Calculated properties

With r²SCAN+rVV10, we obtain for Ag2ZrBr6 in C2/m a formation enthalpy of -1.03 eV per atom. Calculations on orthorhombic Sr₂GaGe in Amm2, No. 38 with r2SCAN meta-GGA yield a formation enthalpy of -0.65 eV per atom. Calculations on Ca5CuBi3 in P63/mcm with r²SCAN+rVV10 yield a formation enthalpy of -0.86 eV per atom. With r²SCAN+rVV10, we obtain for tetragonal HgSiSe₃ in I-42d, No. 122 a formation enthalpy of -0.38 eV per atom. With r2SCAN meta-GGA, we obtain for orthorhombic Pt₅Zn₃ in Cmmm, No. 65 a formation enthalpy of -0.50 eV per atom. With HSE06 hybrid DFT, we obtain for tetragonal NaMgSb in P4/nmm, No. 129 a formation enthalpy of -0.62 eV per atom. Calculations on rhombohedral Th₂O₂NF in R3m, No. 160 with HSE06 hybrid DFT yield a formation enthalpy of -3.48 eV per atom. Calculations on monoclinic BiAl(BO₃)₂ in C2, No. 5 with HSE06 hybrid DFT yield a formation enthalpy of -2.36 eV per atom. With r2SCAN meta-GGA, we obtain for rhombohedral Pd₄ZnAl₃ in R3, No. 146 a formation enthalpy of -0.81 eV per atom. With r2SCAN meta-GGA, we obtain for rhombohedral La₃YC₆ in R3c, No. 161 a formation enthalpy of -0.30 eV per atom. With r2SCAN meta-GGA, we obtain for LiLu2In in Fm-3m a formation enthalpy of -0.29 eV per atom. Calculations on trigonal HfZnP₂ in P3m1, No. 156 with HSE06 hybrid DFT yield a formation enthalpy of -0.74 eV per atom. With r²SCAN+rVV10, we obtain for orthorhombic NaSrPO₄ in Pnma, No. 62 a formation enthalpy of -2.89 eV per atom. With r2SCAN meta-GGA, we obtain for hexagonal YMgIn in P-62m, No. 189 a formation enthalpy of -0.52 eV per atom. With r2SCAN meta-GGA, we obtain for rhombohedral LaRu₂Al in R-3m, No. 166 a formation enthalpy of -0.38 eV per atom. With optB86b-vdW, we obtain for orthorhombic PbBr₂ in Pnnm, No. 58 a formation enthalpy of -0.88 eV per atom. Experimentally, PbBr2 (Pnma) has a formation enthalpy of -276.45 kJ/mol (298 K). Calculations on orthorhombic BaPtGa in Pnma, No. 62 with DFT (PBE) yield a formation enthalpy of -0.73 eV per atom. Calculations on tetragonal Tl₂HgSnSe₄ in I-42m, No. 121 with r²SCAN+rVV10 yield a formation enthalpy of -0.44 eV per atom. With r²SCAN+rVV10, we obtain for orthorhombic Nb₂SeSI₂ in Imm2, No. 44 a formation enthalpy of -0.98 eV per atom. Calculations on sp-BeP₂N₄ with r2SCAN meta-GGA yield a formation enthalpy of -0.59 eV per atom. With r²SCAN+rVV10, we obtain for monoclinic CuNbO₃ in C2/m, No. 12 a formation enthalpy of -2.16 eV per atom. With DFT (PBEsol), we obtain for cubic Sc₂RhPd in Fm-3m, No. 225 a formation enthalpy of -0.94 eV per atom. Calculations on cubic Sr₂GaNbO₆ in Fm-3m, No. 225 with r2SCAN meta-GGA yield a formation enthalpy of -2.97 eV per atom. With DFT (PBE), we obtain for cubic CaAuIn in F-43m, No. 216 a formation enthalpy of -0.57 eV per atom. With r2SCAN meta-GGA, we obtain for cubic Nb₆GeAs in Pm-3, No. 200 a formation enthalpy of -0.39 eV per atom. With r2SCAN meta-GGA, we obtain for hexagonal La₃PdIn₅ in P-62m, No. 189 a formation enthalpy of -0.75 eV per atom. With PBE0, we obtain for monoclinic NbOCl₃·H₂O in P2₁/m, No. 11 a formation enthalpy of -1.55 eV per atom. Calculations on orthorhombic Zr₃TcOs₂ in Immm, No. 71 with r2SCAN meta-GGA yield a formation enthalpy of -0.59 eV per atom. Calculations on orthorhombic ordered In₀.₅Ga₀.₅Br₂ in Pnna, No. 52 with r²SCAN+rVV10 yield a formation enthalpy of -0.90 eV per atom. With HSE06 hybrid DFT, we obtain for orthorhombic Cu₂GeS₃ in C222₁, No. 20 a formation enthalpy of -0.43 eV per atom. Measurements on Cu2GeS3 (Cc) find a formation enthalpy of -213.7 kJ/mol (298 K, EMF with Cu4RbCl3I2 solid electrolyte). With r²SCAN+rVV10, we obtain for cubic Rb₂MgSnF₆ in Fm-3m, No. 225 a formation enthalpy of -3.09 eV per atom. With r²SCAN+rVV10, we obtain for orthorhombic CdZrO₃ in Pnma, No. 62 a formation enthalpy of -2.76 eV per atom.